Simulation summary

Q: What does HSE06 hybrid DFT give for CsCoBr4 (I4122)?
A: The theoretical least direct gap is 2.30 eV.

Task: estimate the HSE06 hybrid DFT result for Cs2PbThS4 (P2/m).
Answer: theoretical least direct gap 2.76 eV, theoretical band gap with spin-orbit coupling 2.38 eV and theoretical least direct gap with spin-orbit coupling 2.74 eV

Task: estimate the HSE06 hybrid DFT result for RbDySnCl6 (P312, trigonal) (remark: 4f levels left out).
Answer: theoretical least direct gap 4.84 eV, theoretical band gap with spin-orbit coupling 4.59 eV and theoretical least direct gap with spin-orbit coupling 4.60 eV

Q: What does HSE06 hybrid DFT give for Rb2TbNpO6 (Fm-3m, cubic) (remark: 4f levels left out)?
A: The theoretical least direct gap is 3.08 eV, the theoretical band gap with spin-orbit coupling is 2.71 eV and the theoretical least direct gap with spin-orbit coupling is 2.72 eV.

Q: What does HSE06 hybrid DFT give for CsKBeH4 (Cmcm)?
A: The theoretical least direct gap is 4.95 eV and the theoretical band gap with spin-orbit coupling is 4.95 eV.

Task: estimate the r2SCAN meta-GGA result for RbKOsF6 (P312, trigonal).
Answer: theoretical least direct gap 0.72 eV and theoretical band gap with spin-orbit coupling 0.74 eV

Task: estimate the HSE06 hybrid DFT result for FrEuF3 (Pm-3m).
Answer: theoretical least direct gap 1.55 eV

Task: estimate the HSE06 hybrid DFT result for Ba2InGaSe5 (Cmc21).
Answer: theoretical least direct gap 1.98 eV and theoretical band gap with spin-orbit coupling 1.88 eV

Task: estimate the HSE06 hybrid DFT result for MnSnVF6 (P-31c, trigonal).
Answer: theoretical least direct gap 3.07 eV and theoretical band gap with spin-orbit coupling 2.89 eV

Task: estimate the HSE06 hybrid DFT result for LiGaPaBr6 (P-31c, trigonal).
Answer: theoretical least direct gap 3.29 eV

Task: estimate the HSE06 hybrid DFT result for CuRuTaO6 (P42nm, tetragonal).
Answer: theoretical least direct gap 1.63 eV

In experiments on BaLa4Ti4O15 (P-3c1), the band gap is 3.85 eV (powder, diffuse reflectance onset).
Task: estimate the HSE06 hybrid DFT result for BaLa4Ti4O15 (P3c1, trigonal).
Answer: theoretical least direct gap 4.57 eV and theoretical band gap with spin-orbit coupling 4.53 eV